Measurements on FeRbSe2 (C2/c) find an ordered moment of 2.66 μB (for Fe, by neutron diffraction). When FeRbSe<sub>2</sub> (C2/c) is calculated with PBEsol+SOC, the largest single-site spin moment (m<sub>max</sub>) is 2.738 μB and the largest single-atom μ<sub>orb</sub> (magnitude) is 0.070 μB.
When Ca2OsBiO6 (R-3) (-1% biaxial strain in the (0001) plane) is calculated with optB88-vdW, the largest single-site spin moment (m<sub>max</sub>) is 1.790 μB.
We ran DFT-HSE06 on a sheet of nickel oxide and found that its largest single-site spin moment (m<sub>max</sub>) is 0.000 μB.
When Rb3MnO4 (I-42m) (at 0.5 GPa) is calculated with DFT-PBEsol, the largest single-site spin moment (m<sub>max</sub>) is 1.394 μB.
When Sc6IrCo5 (Cmmm) (+4.5% uniaxial strain along [001]) is calculated with DFT-r2SCAN (remark: doubtful), the largest single-site spin moment (m<sub>max</sub>) is 1.212 μB, the strain energy is 16.11 meV per atom and the uniaxial stress (tension positive) is 6.954 GPa.
When CuMg<sub>2</sub>F<sub>8</sub> (C2/m) is calculated with DFT-PBEsol, the largest single-site spin moment (m<sub>max</sub>) is 0.489 μB.
We ran DFT-PBEsol on Ru2Ir9Co (P4/mmm) (-2.4% biaxial strain in the (001) plane) (remark: doubtful) and found that its largest single-site spin moment (m<sub>max</sub>) is 0.430 μB.
When cubic perovskite cesium manganese chloride (+3% biaxial strain in the (001) plane, other dimensions held) is calculated with HLE17, the largest single-site spin moment (m<sub>max</sub>) is 4.604 μB.
When BaSrScFeO6 (F-43m) (on the lattice of BaSrScTiO6) is calculated with BLYP, the largest single-site spin moment (m<sub>max</sub>) is 2.226 μB.
When CuV3O8 (C2/m) (-1% biaxial strain in the (010) plane) is calculated with DFT-r2SCAN, the largest single-site spin moment (m<sub>max</sub>) is 0.836 μB and the average in-plane stress (tensile positive) is -0.410 GPa.
We ran DFT-HSE06 on MnBa<sub>2</sub>P<sub>2</sub>O<sub>8</sub> (C2/m) (+1.6% biaxial strain in the (001) plane) and found that its largest single-site spin moment (m<sub>max</sub>) is 4.374 μB, its strain energy is 3.626 meV per atom and its average in-plane stress (tensile positive) is 2.130 GPa.
When FeRbI<sub>3</sub> (P6<sub>3</sub>/mmc) (spins up-up-down-down) is calculated with MS1, the largest single-site spin moment (m<sub>max</sub>) is 3.456 μB and the total energy with respect to the ferromagnetically initialised state is -20.29 meV per Fe atom.
Experiment gives unstrained RuLaBa2O6 (P-1) an ordered moment of 1.96 μB (powder, for Ru, neutron diffraction). When RuLaBa<sub>2</sub>O<sub>6</sub> (R-3) (+3% uniaxial strain along [0001]) is calculated with MGGAC, the largest single-site spin moment (m<sub>max</sub>) is 2.241 μB.
We ran DFT (LDA) on TiCoBi (F-43m) (on the lattice of TiCoSb) and found that its largest single-site spin moment (m<sub>max</sub>) is 0.000 μB.
We ran mBJ on Mn<sub>2</sub>BaF<sub>6</sub> (P-31m) and found that its largest single-site spin moment (m<sub>max</sub>) is 4.643 μB.
We ran DFT-PBEsol on gadolinium disulfide (P2<sub>1</sub>/c) and found that its largest single-site spin moment (m<sub>max</sub>) is 6.770 μB.
When Ag2Co2TeO6 (C2/m) is calculated with r²SCAN+rVV10, the largest single-site spin moment (m<sub>max</sub>) is 2.668 μB.
We ran DFT-HSE06 on VNbTi<sub>2</sub>O<sub>8</sub> (P2/m) and found that its largest single-site spin moment (m<sub>max</sub>) is 1.814 μB.
When TiZrCr<sub>2</sub>N<sub>4</sub> (C2/m) (spins parallel) is calculated with DFT-HSE06, the largest single-site spin moment (m<sub>max</sub>) is 2.601 μB.
When PtVS<sub>3</sub>Se (Pm) is calculated with DFT-HSE06, the largest single-site spin moment (m<sub>max</sub>) is 1.247 μB.
We ran DFT-PBEsol on Ga<sub>2</sub>CoMgSr (P4/mmm) (spins alternating (110) planes) and found that its largest single-site spin moment (m<sub>max</sub>) is 0.000 μB and its energy difference ΔE relative to the calculation started from ferromagnetic (FM) order is 4.01 meV per Co atom.
We ran r²SCAN+SOC on RhMn<sub>2</sub>Se<sub>4</sub> (C2/m) (spins up-up-down) and found that its largest single-site spin moment (m<sub>max</sub>) is 3.643 μB and its largest single-atom μ<sub>orb</sub> (magnitude) is 0.018 μB.
When MnCuNaSe<sub>2</sub> (Cm) (+0.8% biaxial strain in the (001) plane) is calculated with DFT-r2SCAN, the largest single-site spin moment (m<sub>max</sub>) is 4.259 μB, the strain energy is 0.794 meV per atom and the average in-plane stress (tensile positive) is 0.792 GPa.
When uranium nitride chloride (P4/nmm) (+1% uniaxial strain along [001]) is calculated with HISS, the largest single-site spin moment (m<sub>max</sub>) is 1.591 μB.
We ran AK13 on CuGe2O5 (P-1) (on the lattice of CdGe2O5) and found that its largest single-site spin moment (m<sub>max</sub>) is 0.676 μB.
When copper(II) hexafluorosilicate (P-1) is calculated with DFT-HSE06, the largest single-site spin moment (m<sub>max</sub>) is 0.873 μB.
When NiGeO3 (R32) is calculated with DD-r²SCANH, the largest single-site spin moment (m<sub>max</sub>) is 1.734 μB.
When CoCaS<sub>2</sub>O<sub>8</sub> (C2/m) (-0.5% uniaxial strain along [100]) is calculated with DFT-HSE06, the largest single-site spin moment (m<sub>max</sub>) is 2.769 μB, the strain energy is 0.154 meV per atom and the uniaxial stress (tension positive) is -0.384 GPa.
We ran DFT-HSE06 on CrTaF6 (P4/mmm) (P4/mmm order with 67% unlike pairs) and found that its largest single-site spin moment (m<sub>max</sub>) is 3.720 μB.
When C<sub>14</sub>H<sub>12</sub>CoN<sub>2</sub>O<sub>10</sub> (P-1) is calculated with mTASK, the largest single-site spin moment (m<sub>max</sub>) is 2.801 μB.
When NiUBa<sub>2</sub>O<sub>6</sub> (Fm-3m) is calculated with DFT-HSE06, the largest single-site spin moment (m<sub>max</sub>) is 1.716 μB.
Experimentally, Mn2N (orthorhombic, Pbcn) has an ordered moment of 1.6 μB (for Mn, 120 K). We ran DFT-HSE06 on dimanganese nitride (P-31m) (spins 120° order) and found that its largest single-site spin moment (m<sub>max</sub>) is 3.431 μB.